DFT results

Formula; Space group; System; measured; Method; Result
orthorhombic PdLa₂O₂S₂; No. 71; -; -; HSE06; magnetic moment 0.00 μ_B/atom
SrAl2Te4; P4/nbm; -; -; PBE; average volume per atom 34.0 Å^3/atom
trigonal AlSrLiF₆; No. 163; -; optical gap 10.4 eV (optical absorption edge); HSE06; theoretical band-gap energy 9.68 eV
rhombohedral Fe₃LiO₆; No. 146; -; -; r2SCAN+U; "maximum on-site magnetic moment 3.84 Bohr magnetons; volume magnetization μ_0M 0.36 T; lowest energy among non-FM spin configurations, referenced to FM -83.5 meV per magnetic atom"
EuCuAs; I41md; -; -; PBE; heat of formation -0.84 eV/atom
tetragonal Ga₂NiCo₂; No. 139; -; -; r²SCAN; theoretical band-gap energy 0.00 eV
orthorhombic FeCl₃; No. 71; -; FeCl3 (R-3): volume 23.04 Å³/atom (diffraction); r2SCAN+U+rVV10; average volume per atom 22.3 Å^3/atom
orthorhombic Cr₂SiO₄; No. 70; -; -; PBEsol+DMFT at 600 K; proportion of states on the magnetic ions at that gap's poorer edge 79 %
LaOsP; P4/nmm; -; -; PBE; heat of formation -0.82 eV/atom
cubic MnHg₃Se₄; No. 215; double counting: following, kelvin: 600; -; PBEsol+DMFT at 600 K; proportion of states on the magnetic ions at that gap's poorer edge 0.0 %
cubic PtOsLuGd; No. 216; -; -; r²SCAN; "shear modulus 45 GPa; tensile modulus 122 GPa"
tetragonal Mn₂SrSbAs; No. 107; -; -; r²SCAN; "maximum on-site magnetic moment 3.95 Bohr magnetons; volume magnetization μ_0M 0.00 T; lowest energy among non-FM spin configurations, referenced to FM -358 meV per magnetic atom"
B2C13N2; Pc; -; -; r2SCAN+rVV10; E_exfol 22.4 meV/Å^2
HfAuAl; P63mc; -; -; r²SCAN; magnetic moment 0.00 μ_B/atom
monoclinic HgPdCs₄Sb₂; No. 12; -; -; HSE06; theoretical band-gap energy 1.48 eV
cubic OsCo₂Si; No. 216; -; -; r²SCAN; heat of formation -0.11 eV/atom
rutile FeF₂; -; -; "ordered moment 4 μB (for Fe, 23 K); FeF2 (amorphous): saturation moment per atom 1.3 μB (film, approximate; saturated at high field, below 21 K, magnetization)"; PBE+U; "maximum on-site magnetic moment 3.43 Bohr magnetons; volume magnetization μ_0M 0.00 T; lowest energy among non-FM spin configurations, referenced to FM -21 meV per magnetic atom"
hexagonal ZrLi₂Se₃; No. 193; -; -; PBE; heat of formation -1.29 eV/atom
cubic IrMo₆Si; No. 200; -; -; PBE; bulk modulus B_0 266 GPa
TaTcTe4; Pmmn; -; -; r2SCAN+rVV10; "volumetric mass density 8.37 g/cc; energy relative to competing phases -7 meV per atom; cohesion energy 4.54 eV/atom"
tetragonal Sn₄AgNa₄; No. 88; -; -; r²SCAN; "volumetric mass density 4.75 g/cc; energy relative to competing phases 38 meV per atom; cohesion energy 2.44 eV/atom; DOS at E_F 0.36 per eV per atom"
Ce2Sb; I4/mmm; -; -; r²SCAN; theoretical band-gap energy 0.00 eV
orthorhombic BiBa₃O₃Br₃; No. 62; -; -; r2SCAN+rVV10; average volume per atom 27.1 Å^3/atom
cubic FeLa₃O; No. 221; -; -; r²SCAN; average volume per atom 25.3 Å^3/atom
LiAlSiSe4; I-4; -; -; r2SCAN+rVV10; heat of formation -0.92 eV/atom
rhombohedral CsAsF₆; No. 148; temperature: 300; -; PET-MAD, anharmonic (SCPH), static frequency at 300 K, on a structure that the potential relaxed and DFT didn't; static SCPH frequency of the lowest zone-center optical mode at 300 K using an MLIP 59 cm-1
LiFe4AlO8; R3m; -; -; r²SCAN; "volumetric mass density 4.51 g/cc; cohesion energy 5.32 eV/atom"
tetragonal AuCeNS; No. 129; without spin polarization; -; r²SCAN; "volumetric mass density 8.99 g/cc; cohesion energy 4.87 eV/atom"
rhombohedral Mo₃C; No. 167; -; -; r²SCAN; magnetic moment 0.00 μ_B/atom
monoclinic Ti₅K₂O₈N₂; No. 8; -; -; r2SCAN+rVV10; average volume per atom 12.1 Å^3/atom
tetragonal ZrUO₄; No. 123; -; -; r²SCAN; "capacity for lithium uptake on discharge to 0.05 V 273 mAh/g; volumetric change when discharged against lithium to a 0.05 V cut-off 47 %"
tetragonal Cr₃P; No. 82; without spin polarization; -; PBE; "shear modulus 111 GPa; tensile modulus 288 GPa"